Calculated properties

In experiments on KCoO2 (P4/nmm), the volume is 14.36 Å³/atom (diffraction). When KCoO2 in P3221 is calculated with r2SCAN+U, the cell volume per atom is 15.5 Å3/atom. When PrAuAs2 in #64 is calculated with DFT (r2SCAN), the cell volume per atom is 22.1 Å3/atom. We ran DFT (PBE) on Ca5Ir3O12 in P-62m and found that its mass density is 6.43 g/cc, its energy relative to competing phases is -78 meV per atom, its cohesive energy (E_coh) is 5.40 eV atom⁻¹ and its D(EF) is 0.52 per eV per atom. When Mg3TeSeS in P63mc is calculated with hybrid DFT (HSE06), the computed Eg (direct) is 2.00 eV. We ran DFT (r2SCAN) on TaMn in #129 and found that its magnetic moment per atom is 0.00 μ_B/atom. When Li3FeN2 in P21/m is calculated with DFT (r2SCAN), the computed VBM–CBM gap is 0.99 eV. When sulfur dibromide in #4 is calculated with r2SCAN+D4, the mass density is 3.47 g/cc and the energy relative to competing phases is 110 meV per atom. When Au3NbTe4 in #111 is calculated with hybrid DFT (HSE06), the computed VBM–CBM gap is 0.43 eV.